DFT results

Ga2PAs (#156) / GW (G0W0 from PBE) / calculated smallest direct gap: 1.321 eV [lab value: GaP0.5As0.5 (alloy, F-43m): smallest direct gap 2.04 eV (polycrystal, 1e+17 carriers per cm³, 300 K, electroreflectance)]
Mn5O8 (#12), uniaxial [010] strain of -2.4% / DFT (PBEsol) / largest spin moment on one atom: 3.890 μB [lab value: unstrained Mn5O8 (C2/m): ordered moment 3.8 μB (for Mn, 9 K, neutron powder diffraction)]
MnP-type PdSi / DFT-LDA / volume: 14.2 Å³/atom [lab value: volume 14.51 Å³/atom (diffraction)]
C15 Laves phase BaPd2 (#227) / RPBE (remark: doubtful) / density of states within about 0.2 eV of the Fermi level: 0.251 states/eV per atom
HfSn2SiO8 (#35), uniaxial [010] strain of -2.25% / SevenNet-l3i5+D3(BJ) (machine-learned potential) / energy relative to the unstrained cell: 8.263 meV/atom / uniaxial stress, positive in tension: -10.74 GPa
CaCd2ZnO4 (P1) / mBJ / electron effective mass: 0.38 m_e
Pb2TiSnO6 (#87) / PET-OMat-S+D3(BJ) (machine-learned potential) / volume: 13.0 Å³/atom
In4B4As3Bi5 (#25) / PBE+D3 / formation energy: 0.46 eV/atom
TiCo2Hg (#225), using the TiCo2Sn cell parameters / DFT (PBEsol) / calculated band gap: 0.00 eV
HfNb2CN2 (#156) / MACE-MPA-0 (machine-learned potential) / formation energy: -1.09 eV/atom
HfSe2 (#205) / PBE+D3(BJ) / bulk modulus: 93 GPa
NaKCl2 (#123) / revPBE / formation energy: -1.83 eV/atom